DFT results

[r2SCAN] PdK₂H₄ (space group I4/mmm, tetragonal): theoretical band-gap energy = 3.0 eV
[revPBE] gold, (111) surface, 11.8-Å-thick slab: theoretical band-gap energy = 0.0 eV; vs measured: bulk Au (Fm-3m): band gap = 0 eV (a metal, no gap)
[HSE06@PBE] BiSbS₂I₂ (space group Pmc2₁, orthorhombic), atomically thin sheet, 2 layers thick: theoretical band-gap energy = 2.3 eV
[PBE] HfAgRbTe₃ (space group P2₁/m, monoclinic), (001) surface, 10.0-Å-thick slab: theoretical band-gap energy = 0.9 eV
[PBEsol] ordered TaAs₀.₅P₀.₅ (space group Imm2, orthorhombic), (010) surface, 3.4-Å-thick slab (remark: doubtful: the gap is so narrow that the bands may be crossed or inverted): theoretical band-gap energy = 0.1 eV
[LDA] zinc germanium dinitride (space group P2₁/c, monoclinic), (010) surface, 6.4-Å-thick slab: theoretical band-gap energy = 1.6 eV; vs measured: bulk ZnGeN2 (Pna21): band gap = 3.2 eV (powder, diffuse reflectance at room temperature)
[rev-vdW-DF2] AlGaSeS₂ (space group Cm, monoclinic): theoretical band-gap energy = 1.1 eV
[PW91] phenacite-type trigermanium tetranitride: theoretical band-gap energy = 2.2 eV
[TASK] ZrHfGeSiO₈ (space group I4̄, tetragonal): theoretical band-gap energy = 5.6 eV
[HSE06@PBE] ordered Ge₀.₅Si₀.₅O₂ (space group C2, monoclinic), (001) surface, 19.0-Å-thick slab: theoretical band-gap energy = 4.7 eV
[PBEsol] Ti₂NiCoO₆ (space group R3, rhombohedral) (remark: doubtful: the gap is so narrow that the bands may be crossed or inverted): theoretical band-gap energy = 0.1 eV
[HSE06+D3(BJ)] ordered Sb₂S₁.₅Se₁.₅ (space group Pm, monoclinic), atomically thin sheet, 2 layers thick: theoretical band-gap energy = 1.5 eV; vs measured: Sb2S1.5Se1.5 (alloy, Pnma): band gap = 1.33 eV (nanostructure, optical absorption)
[PBE0@PBE] magnesium monoxide, (110) surface, 15.0-Å-thick slab: theoretical band-gap energy = 4.4 eV; vs measured: bulk MgO (Fm-3m): band gap = 7.8 eV (direct)
[r2SCAN] θ-aluminum(III) oxide, (110) surface, 11.4-Å-thick slab: theoretical band-gap energy = 3.9 eV; vs measured: bulk Al2O3 (θ, C2/m): band gap = 7.4 eV
[HSE06@PBE] ordered W₀.₅Mo₀.₅Te₂ (space group C2/m, monoclinic), atomically thin sheet, 2 layers thick: theoretical band-gap energy = 1.3 eV
[r2SCAN] ordered Al₀.₂₅In₀.₇₅N (space group P4̄3m, cubic): theoretical band-gap energy = 0.8 eV
[PBE] ordered Si₀.₅Sn₀.₅ (space group R3̄m, rhombohedral): theoretical band-gap energy = 0.0 eV
[rVV10] ZrHfBr₃Cl₅ (space group P1, triclinic): theoretical band-gap energy = 3.0 eV
[LDA] thortveitite-type scandium pyrosilicate: theoretical band-gap energy = 4.3 eV
[PW91] hcp aluminium (space group P6₃/mmc, hexagonal), (101̄0) surface, 12.3-Å-thick slab: theoretical band-gap energy = 0.0 eV; vs measured: bulk Al (Fm-3m): band gap = 0 eV (a metal, no gap)
[PBE0@PBE] SnGeSeTe (space group Pmc2₁, orthorhombic): theoretical band-gap energy = 1.5 eV
[PBE0@PBE] ordered In₀.₅Ga₀.₅Se (space group P3m1, trigonal): theoretical band-gap energy = 1.7 eV
[HSE06@PBE] Al₂BiLaO₆ (space group P4/mmm, tetragonal): theoretical band-gap energy = 4.6 eV
[HSE06@PBE] ordered GaP₀.₅As₀.₅ (space group Pmn2₁, orthorhombic): theoretical band-gap energy = 2.0 eV; vs measured: GaP0.5As0.5 (alloy, F-43m): band gap = 2.0 eV (300 K)